| Formula | Symmetry | Theory | Result | lab value |
|---|---|---|---|---|
| BaMgSi | P4/nmm | r2SCAN meta-GGA | mean atomic volume 28.4 A^3/atom | volume 27.88 Å³/atom (diffraction) |
| Cl₂Cr | Pnnm | r2SCAN meta-GGA | maximum on-site magnetic moment 3.40 Bohr magnetons; magnetisation μ0M 0.00 T; energetic preference for ferromagnetism over the lowest-lying alternative ordering -9 meV per magnetic atom | ordered moment 3.86 μB (distorted rutile, for Cr) |